Simulation summary

tetragonal RbBaTeF [P4/nmm]; RS-DDH; calculated bandgap energy: 3.13 eV
orthorhombic lead zinc tin sulfide PbZn2SnS4 [Pmmm]; revTPSS; calculated bandgap energy: 0.00 eV
CaZnSeTe [R3m]; PBEsol0; calculated bandgap energy: 1.64 eV
C6H14N4O6 [P21/c], +4.5% biaxial strain in the (100) plane, other dimensions held; HSE06+D3; calculated bandgap energy: 4.82 eV
hexagonal cesium hafnium chloride CsHfCl3 [P63/mmc]; DFT-HSE06; calculated bandgap energy: 0.00 eV
LaAlP2O6 [R-3m], at 10 GPa; QSGW (remark: doubtful: the k-points may have missed a band edge, or a crossing of bands); calculated bandgap energy: 6.26 eV
GeSc2S2Te2 [Imm2], +1.5% uniaxial strain along [010], other dimensions held; PBE0; calculated bandgap energy: 0.78 eV
orthorhombic niobium boride Nb3B4 [Immm], biaxial ε_∥ = -1%, (100) plane; DFT-r2SCAN; calculated bandgap energy: 0.00 eV [experiment: unstrained Nb3B4 (Immm): band gap = 0 eV (metallic, no gap)]
Cu3Ge [Pm-3m]; MS1; calculated bandgap energy: 0.00 eV
monoclinic Sc2P2Se3Te3 [Pm], under 4 GPa; HSEsol; calculated bandgap energy: 0.40 eV
BaInAlF6 [P312]; WC; calculated bandgap energy: 4.14 eV
hexagonal diamond Si, strained +1.5% in shear between [11-20] and [0001]; sX-LDA; calculated bandgap energy: 0.64 eV [experiment: unstrained Si (4-layer polytype, P63/mmc): band gap = 1.2 eV (optical transmission)]